First-principles data

* MgIrZn [#107]: rSCAN (remark: doubtful: it includes the strain energy of another functional's geometry) heat of formation -0.32 eV atom⁻¹
* BaZnCu [#187]: DFT-PBEsol heat of formation -0.07 eV atom⁻¹
* AgLiIn₂Se₄ [#82]: rev-vdW-DF2 heat of formation -0.61 eV atom⁻¹
* ZrCdCu [P-6m2]: DFT-r2SCAN heat of formation -0.07 eV atom⁻¹
* Pb₃MgS₂Se₂ [#166]: DFT-PBEsol heat of formation -0.72 eV atom⁻¹
* Zn₃NCl₂I [#6]: DFT (LDA) (remark: doubtful: it includes the strain energy of another functional's geometry) heat of formation -0.78 eV atom⁻¹
* Sc₃Zn₂Ge [#164]: DFT (LDA) heat of formation -0.57 eV atom⁻¹
* Sn₃Ge₂ [#44]: DFT-PBEsol heat of formation 0.05 eV atom⁻¹
* cubic tricopper nitride: DFT-PBEsol heat of formation 0.25 eV atom⁻¹ [experimental value: formation enthalpy 74.4 kJ/mol, or 0.193 eV/atom (D0_9, 298.15 K)]
* WB2 [R-3m]: PET-OMAD-S (machine-learned potential) heat of formation -0.38 eV atom⁻¹
* NbMoS2Se2 [P-6m2]: DFT-PBEsol (remark: doubtful: it includes the strain energy of another functional's geometry) heat of formation -0.91 eV atom⁻¹
* MoPt [#11]: MS-PBEl (remark: doubtful: it includes the strain energy of another functional's geometry) heat of formation -0.22 eV atom⁻¹
* SrPb₄Se₄S [#71]: DFT-r2SCAN heat of formation -1.02 eV atom⁻¹
* Lu₂Al₂GaN₅ [#166]: DFT-r2SCAN heat of formation -1.26 eV atom⁻¹
* LaAuZnGa₂ [#119]: MACE-MPA-0 (machine-learned potential) heat of formation -0.62 eV atom⁻¹
* CuAlSSe [#24]: r2SCAN+D3(BJ)-ATM+SOC (remark: doubtful: it includes the strain energy of another functional's geometry) heat of formation -0.87 eV atom⁻¹
* Fe₁₀SiGe [#12]: SevenNet-l3i5 (machine-learned potential) heat of formation -0.21 eV atom⁻¹
* LiCaN [#131]: DFT-PBEsol heat of formation -0.73 eV atom⁻¹ [experimental value: LiCaN (Pnma): formation enthalpy -217 kJ/mol, or -0.749 eV/atom (powder, high-temperature oxide melt drop solution calorimetry)]
* Sc₂InAl₃As₆ [#6]: DFT (LDA) (remark: doubtful: it includes the strain energy of another functional's geometry) heat of formation -0.57 eV atom⁻¹
* ZrTaFe2 [P4/mmm]: rMS-RPBEl heat of formation -0.19 eV atom⁻¹
* Sr₂ZnPbS₄ [#10]: DFT-PBEsol heat of formation -1.26 eV atom⁻¹
* HfZrTi2Si4 [Pm]: mBEEF heat of formation -0.76 eV atom⁻¹
* Mg₃Nb₂O₈ [#166]: DFT-PBEsol heat of formation -2.72 eV atom⁻¹
* SnSiGe₂ [#12]: PET-OMAD-S (machine-learned potential) heat of formation 0.06 eV atom⁻¹